First-principles data

At the TM level, YNbO₄ (Cmc2₁, #36) shows a calculated band gap of 3.14 eV. As measured, YNbO4 (C2/c) has a band gap of 4.1 eV (powder, absorption edge and luminescence excitation).
At the HSE06+D3(BJ) level, OsHBr6 (C2/m) (at 2 GPa) shows a calculated band gap of 1.11 eV.
At the TASK level, zinc-blende GaN shows a calculated band gap of 2.88 eV. When it is measured, the band gap is 3.3 eV (zincblende, extrapolated to 0 K).
According to r²SCAN, Ag₂Zn₂TeO₆ (C2/m, #12) has a calculated band gap of 1.11 eV.
According to r²SCAN+D3(BJ), Ca₃Sb₂S₄Te₂ (R3̄m, #166) (+1.5% biaxial strain in the (0001) plane, other dimensions held) has a calculated band gap of 1.25 eV.
According to HSE, SrTiN₂ (P4/nmm, #129) has a calculated band gap of 1.92 eV. Experiment gives it a band gap of 1.63 eV (polycrystal, optical absorption edge).
At the LDA level, smithsonite (ZnCO₃) (at 1.5 GPa) shows a calculated band gap of 3.69 eV.
At the HSE level, MnCoS2 (P-4m2) shows a calculated band gap of 0.00 eV.
According to r²SCAN+SOC, CuAu₂ (C2/m, #12) (on the lattice of PdAu2) has a calculated band gap of 0.00 eV.
According to N12, rock-salt SnTe (Fm-3m) has a calculated band gap of 0.00 eV. In experiments on it, the band gap is 0.18 eV.
According to r²SCAN, Zr₂TiRh₉ (P3̄m1, #164) has a calculated band gap of 0.00 eV.
According to GLLB-SC, ordered MgSe₀.₅Te₀.₅ (I4̄2d, #122) (-1.5% biaxial strain in the (100) plane) has a calculated band gap of 4.48 eV.